DFT results

Formula; Space group; experiment; Functional; Result
Br2 Cl1 Ge1; C2/m; -; HSE06; calculated Eg^dir 3.99 eV
rock-salt NaH; -; volume 14.53 Å³/atom (diffraction); PBE; cell volume per atom 14.1 Å³ per atom